DFT results

Within LAK, Pb at the In position (Pb<sub>In</sub>) in InVO<sub>4</sub>-V (1 in 4) (remark: doubtful: it includes the strain energy of another functional's geometry) is found to have a substitution energy of 2.4 eV. Within hybrid DFT (HSE06), the (110) facet of SrY<sub>4</sub>In<sub>5</sub> in P4/mmm (5.3 Å film) is found to have a computed E<sub>g</sub> of 0.0 eV. Within DD-r2SCANH, a neutral Hg interstitial in BaHgSnS4 in Ama2 (28-atom cell) (remark: doubtful: the cells may differ in a second way, such as a distortion that only some of them made, so their differences needn't come from the stated change) is found to have a computed largest energy gap near the Fermi level of 2.919 eV and a computed HOMO-LUMO energy gap ΔE<sub>HL</sub> of 2.919 eV. Experimentally, undoped BaHgSnS4 (Ama2) has a band gap of 2.77 eV (powder). Within DFT (PBEsol), Ba<sub>2</sub>Au<sub>5</sub>Sb<sub>2</sub>As in P-4m2 is found to have a V/N of 26 Å³ per atom. The (010) facet of double perovskite La<sub>2</sub>ZnPtO<sub>6</sub> (11.4 Å film) was studied in vdW-DF (remark: doubtful: it includes the strain energy of another functional's geometry), where its E<sub>surf</sub> equals 1.4 J m-2. Within mBEEF, the (11-20) surface of KScSe2 in R3m (9.8 Å film) is found to have an ionization potential of 4.7 eV. Within DFT (r2SCAN), Se at the I position (SeI) in RaBiO<sub>2</sub>I in Cmcm (1 in 8) is found to have a substitution energy of 2.2 eV. Within MACE-MPA-0 (machine-learned potential), the (001) facet of Zr<sub>2</sub>Ni<sub>7</sub> in C2/m (6.0 Å film) is found to have an E<sub>surf</sub> of 2.1 J m-2.